First-principles data

At the Boltzmann equation in the hybrid HSE06 level, pseudowollastonite-type strontium metasilicate shows a relative coherence contribution to the lattice thermal conductivity at room temperature (BTE, HSE06) of 15.15 %, a ratio of κ_L along the most conductive direction to that along the least conductive at room temperature (Boltzmann transport, HSE06) of 1.40, a smallest eigenvalue of κ_lat (HSE06, phonon BTE, T = 300 K) of 2.06 W/(m·K), an average frequency-normalised phonon broadening at room temperature at the HSE06 level of 2.8 % and a HSE06-BTE ⟨κ_l⟩ at room temperature of 2.36 W/(m·K).
According to r2SCAN, K6Pb2O5 in P-1 has a bulk modulus of 26 GPa.
At the r2SCAN level, hafnium carbodiimide in Pbcn, No. 60 shows a formation energy per atom of -0.63 eV/atom.
At the r²SCAN+U level, double perovskite strontium nickel molybdate in I4/m, No. 87 shows a minimum optical vibrational frequency of 35 cm⁻¹.
At the r²SCAN+rVV10 level, the MgBeSe₂ (1 0 3) surface in I4̄2d, No. 122 shows a surface energy per unit area of 0.78 J m⁻².
At the r²SCAN+D4 level, lithium hexafluorozirconate in P3̄1m, No. 162 shows a theoretical band-gap energy of 7.50 eV.
At the r2SCAN level, Pt₅Cu₂Ge in Pbam, No. 55 shows a volume of 14.3 Å³/atom.
According to r²SCAN+rVV10, with independent particles, TaIr₅ in Cmmm, No. 65 has a film extinction coefficient at 193 nm of 2.44, an index of refraction of the film at 193 nm of 1.17 and a thickness needed to block 193 nm light to OD 3 of 45 nm.
According to r²SCAN+rVV10, Rb₂Se₅ in P2₁2₁2₁, No. 19 has a bulk modulus of 16 GPa.
According to HSE06, ordered CdTe₀.₈Se₀.₂ in I4̄, No. 82 has a theoretical band-gap energy of 1.52 eV. In the lab, CdTe0.8Se0.2 (alloy, F-43m) shows a band gap of 1.43 eV (photoluminescence).
According to r²SCAN+U, In₂V₂O₇ in C2/m, No. 12 (remark: without scattering by spins) has a κ_L along a at room temperature (BTE, r2SCAN+U) of 4.51 W/(m·K), a lattice thermal conductivity along the b axis at room temperature (BTE, r2SCAN+U) of 4.35 W/(m·K), a c-axis lattice thermal conductivity at room temperature from the Boltzmann transport equation with r2SCAN+U of 4.62 W/(m·K), a lattice thermal conductivity along the most conductive direction at room temperature (BTE, r2SCAN+U) of 4.70 W/(m·K) and an orientation-averaged κ_ph at room temperature with all elements monoisotopic (Boltzmann transport, r2SCAN with a Hubbard U correction) of 4.48 W/(m·K).
According to r²SCANh, AgCrO₄ in P1̄, No. 2 has a formation energy per atom of -1.08 eV/atom.
At the linear response in r²SCAN level, TiNbC2 in R-3m shows an electron-phonon coupling strength of 0.57.
According to r2SCAN, Sr₃Pd₂Au₃ in Cmcm, No. 63 has a spectral width of the hyperbolic region of 0.00 eV, a chroma C* of 4, a CIELAB L* of 71, an a* of 3, a b* of 2 and a lowest plasma energy ħω_p over all polarisations of 2.66 eV.
At the HSE06 level, Li2Mn3O7 in P-1 shows a theoretical band-gap energy of 3.56 eV.
At the r2SCAN level, Y₃Ni₄Ga₄ in Immm, No. 71 shows a bulk modulus of 108 GPa.
According to r²SCAN+rVV10, La₃AlO₆ in Cmc2₁, No. 36 has a shear elastic modulus of 50 GPa and a tensile modulus of 132 GPa.
According to r2SCAN, indium monosulfide in Pnnm, No. 58 has a Debye average elastic wave velocity (v_m) of 2.09 km/s, a maximum sound velocity over all directions of 4.78 km/s, a slowest speed of sound in any crystal direction of 1.23 km/s, a longitudinal acoustic impedance of the polycrystalline aggregate of 16.2 MRayl and a κ_min (Cahill, 300 K) of 0.46 W/(m·K).
According to HSE06, YInS3 in P21/m has a volume of 28.3 Å³/atom.
According to an optimally tuned hybrid with spin-orbit coupling, K2CuNbS4 in Fddd has a theoretical band-gap energy of 3.66 eV.
At the r²SCAN+rVV10 level, NaAc3Se4 in Cmmm shows a formation energy per atom of -2.08 eV/atom.
At the r2SCAN level, Lu₄Hf₃O₁₂ in P1̄, No. 2 shows a frequency of the highest optical mode at q = 0 neglecting LO–TO splitting of 739 cm⁻¹, a Raman scattering efficiency of the strongest peak in the 120–400 cm⁻¹ range of 14.8 10⁻⁹ per cm and steradian, an area of the most intense Raman band in the 120–400 cm⁻¹ range as a percentage of the full-spectrum area of 5 % and a differential Raman cross-section per unit volume summed over all non-LO lines between 120 and 400 cm⁻¹ of 117.9 10⁻⁹ per cm and steradian.
At the Boltzmann equation in PBEsol level, calcium orthogermanate in Imma, No. 74 (temperature: 300) shows a mean κ_L at room temperature (BTE, PBEsol) of 6.77 W/(m·K), a smallest principal value of the PBEsol BTE lattice thermal conductivity tensor at room temperature of 6.06 W/(m·K), a ratio of κ_ph in the most conductive direction to that in the least conductive (300 K, Boltzmann equation, PBEsol) of 1.35, a mean relative phonon linewidth at room temperature (BTE, PBEsol) of 1.72 % and a coherence fraction κ_C/κ_L at room temperature (PBEsol, BTE) of 9.43 %. As measured, Ca2GeO4 (cunyite, Pnma) has a thermal conductivity of 0.03 W/(cm K) (298 K, Cr4+-doped laser crystal).
According to r2SCAN, the scandium aluminate (101̄4) surface in R3c, No. 161 has a surface energy per unit area of 1.80 J m⁻².
At the r2SCAN level, Y2Pt3Ge5 in Cmc21 shows a r2SCAN superconducting coherence length in the clean limit of 640 nm, a r2SCAN London penetration depth λ_L in the clean limit of 101 nm, a λ⟨ω²⟩ (r2SCAN) of 84 meV² and a logarithmic average phonon frequency ω_log in r2SCAN of 10.6 meV.
At the PBEsol level, ordered Hf₀.₂₅Zr₀.₇₅N in R3̄m, No. 166 shows a shear elastic modulus of 162 GPa and a tensile modulus of 406 GPa.
At the r2SCAN level, the (001) surface of SrRhAl4 in Pmma shows a surface energy per unit area of 0.92 J m⁻².
According to r2SCAN, PrNi₂As₂ in P4/nmm, No. 129 has an intermediate-to-maximum principal plasma frequency ratio of 1, a solar absorptance α_s (flat surface) of 45 %, a luminous transmittance in daylight (10 nm film) of 26 %, a plasmonic quality factor −ε_1/ε_2 at 633 nm of 0.00, an optical reflectance for 633 nm light of 48 % and a difference in reflectivity between polarization directions at a wavelength of 633 nm of 10 points.
At the r²SCAN+rVV10 level, Ag₂CuTaTe₄ in P4̄2m, No. 111 shows a r2SCAN-BTE κ_l ∥ a at room temperature of 2.57 W/(m·K), a component of the lattice thermal conductivity tensor along b at room temperature (DFT-r2SCAN, BTE) of 2.57 W/(m·K), a lattice contribution to the c-axis thermal conductivity at room temperature from Boltzmann transport theory at the r2SCAN level of 3.39 W/(m·K), a phonon mean free path at which the normalized cumulative κ_L reaches 0.5 (BTE with r2SCAN, T = 300 K) of 118.0 nm, an average LTC at room temperature excluding isotope scattering, from r2SCAN Boltzmann transport calculations of 2.86 W/(m·K) and a 4-phonon to total scattering rate ratio for heat-carrying modes (phonon BTE, r2SCAN, 300 K) of 17.0 %.
At the r2SCAN level, TbCuAl in P6̄2m, No. 189 (remark: 4f moments left out) shows a net magnetization of 0.00 μB/atom. In experiments on it, the saturation moment per atom is 2.47 μB (Fe2P type, printed per rare-earth atom).
At the phonons alone in r²SCAN, at 300 K level, SrGa2 in P6/mmm shows a r2SCAN electron mean free path at room temperature, including any spin-orbit correction of 8.2 nm and an intrinsic (phonon-limited) resistivity ρ_e-ph at room temperature (r²SCAN plus SOC correction, if any) of 27.58 micro-ohm cm.
At the HSE06 level, Ra₄Al₂O₇ in P2₁/c, No. 14 shows a theoretical band-gap energy of 4.65 eV.